AgAlTe2 (P-4m2) by r2SCAN meta-GGA -> V/N 30.7 Å3/atom; vs experiment: AgAlTe2 (I-42d): volume = 29.31 Å³/atom (diffraction)